Calculated properties

V4CoZn (P4/mmm) was studied in HSE06, where its calculated bandgap energy equals 0.00 eV.
Within rVV10, α-As<sub>2</sub>Te<sub>3</sub> (C2/m, monoclinic) (+2% biaxial strain parallel to (001), zero out-of-plane strain) is found to have a strain energy per atom of 5.327 meV atom⁻¹ and a ⟨σ<sub>∥</sub>⟩ (tension positive) of 1.325 GPa.
Within r2SCAN+SOC, TaIr<sub>2</sub>Ga (I4/mmm, tetragonal) is found to have a mean atomic volume of 15.0 Å³/atom.
MnPt4 (I4/m) was studied in r2SCAN (remark: not the ground state), where its DOS within ~0.2 eV of E<sub>F</sub> equals 0.875 states/eV per atom, its spin polarisation near the Fermi level equals -2.26 % and its largest local magnetic moment (spin contribution) equals 4.188 Bohr magnetons.
Within PBEsol, NaAlTe<sub>2</sub> (R-3m, rhombohedral) is found to have a wavenumber of the lowest-lying optical phonon at the Brillouin zone centre (negative if imaginary) of 74.90 1/cm.
In experiments on Hg0.25Cd0.75Te (alloy, F-43m), the optical gap is 1.03 eV (film, electrodeposited, annealed at 300 C, optical absorption). Within LDA, ordered Hg<sub>0.25</sub>Cd<sub>0.75</sub>Te (Amm2, orthorhombic) is found to have a calculated lowest direct bandgap of 0.227 eV.
Within r2SCAN, ordered Mg<sub>0.75</sub>Zn<sub>0.25</sub>S (P-43m, cubic) is found to have a static relative permittivity of 6.8.
Within PBEsol, Zr5Te (C2/m) is found to have a wavenumber of the lowest-lying optical phonon at the Brillouin zone centre (negative if imaginary) of 83.64 1/cm.
ZrPt<sub>2</sub>S<sub>2</sub>Se<sub>4</sub> (P3m1, trigonal) ([11-20], [1-100] shear strain component = +1.5%) was studied in r2SCAN+D3(BJ), where its avg. NN distance r<sub>NN</sub> equals 2.512 Å, its smallest first-neighbour distance of sulfur equals 2.422 Å and its longest S–neighbour distance in the first coordination sphere equals 2.564 Å.
Within r2SCAN, RhZr<sub>2</sub> (I4/mcm, tetragonal) is found to have a formation enthalpy of -0.59 eV per atom.
Within MACE-MPA-0 (machine-learned potential), HgTa<sub>2</sub>O<sub>6</sub> (Imm2, orthorhombic) is found to have a mean atomic volume of 13.5 Å³/atom.
NiIn<sub>2</sub> (Fm-3m, cubic) ((001) in-plane biaxial strain of -1%) was studied in WC, where its calculated bandgap energy equals 0.00 eV.
Within PET-OMat-S (machine-learned potential), Ti3Ta2NbV3Ru3 (Cmm2) is found to have a mean atomic volume of 15.4 Å³/atom.
Within LDA, Cd2PbSe2S2 (Fmm2) is found to have a calculated bandgap energy of 0.44 eV.
In experiments on VMoO5 (P4/n), the ordered moment is 0.41 μB (for V, 2 K, neutron powder diffraction). VMoO<sub>5</sub> (P4/n, tetragonal) was studied in HISS, where its largest local magnetic moment (spin contribution) equals 0.783 Bohr magnetons.
Nb5VSn2 (P-4m2) was studied in PET-OMAD-S (machine-learned potential) (remark: without LO-TO splitting), where its highest-frequency Γ mode without LO–TO splitting equals 215 1/cm.
Within PET-OMAD-S (machine-learned potential), NaLiV<sub>2</sub>S<sub>4</sub> (P-3m1, trigonal) (keeping the NaLiTa<sub>2</sub>S<sub>4</sub> lattice) is found to have a wavenumber of the lowest-lying optical phonon at the Brillouin zone centre (negative if imaginary) of 51.57 1/cm.
ScRhGaAl4 (P4/mmm) was studied in PET-MAD-S 1.6 (machine-learned potential), where its C<sub>44</sub> equals 68.00 GPa, its Poisson's ratio ν<sub>H</sub> in the Hill approximation equals 0.216, its longitudinal sound speed in the polycrystalline material equals 6.269 km/s, its aggregate shear-wave velocity V<sub>S</sub> equals 3.771 km/s and its Θ<sub>D</sub> (elastic) equals 485.9 K.
Within HSE06, TiTa4 (R-3m) (-3.6% biaxial strain in the (0001) plane, other dimensions held) is found to have a wavenumber of the lowest-lying optical phonon at the Brillouin zone centre (negative if imaginary) of 94.77 1/cm.
CuPt<sub>4</sub>Al<sub>5</sub> (P4/m, tetragonal) was studied in r2SCAN, where its density equals 11.50 g/cm3, its avg. NN distance r<sub>NN</sub> equals 2.616 Å, its a-axis length equals 6.658 Å, its lattice parameter c equals 3.188 Å and its mean bond length between the Cu site and its 14 nearest neighbours equals 2.791 Å.
RbScO<sub>2</sub> (P4/nmm, tetragonal) was studied in r2SCAN-L, where its hole effective mass m<sub>h</sub>* harmonically averaged over directions equals 1.993 m_e.
AlB<sub>4</sub>N<sub>5</sub> (I-4m2, tetragonal) (-2.25% biaxial strain parallel to (001), zero out-of-plane strain) was studied in r2SCAN, where its wavenumber of the lowest-lying optical phonon at the Brillouin zone centre (negative if imaginary) equals 250.8 1/cm, its direction-averaged optical dielectric constant equals 4.502, its polarization-averaged long-wavelength refractive index equals 2.122 and its signed birefringence (n<sub>ε</sub> − n<sub>ω</sub>) equals 0.026.
In the lab, unstrained CdSe (sphalerite, F-43m) shows a band gap of 1.7 eV (300 K, direct). zinc-blende CdSe (+2.4% biaxial strain parallel to (110), zero out-of-plane strain) was studied in HSEsol, where its calculated bandgap energy equals 1.16 eV.
TiB2 (I41/amd) was studied in PBEsol+DMFT, where its largest lasting magnetic moment of any d shell in the paramagnetic regime equals 0.035 Bohr magnetons, its largest instantaneous d-shell moment m<sub>inst</sub> equals 1.557 Bohr magnetons and its quasiparticle mass enhancement 1/Z equals 1.075.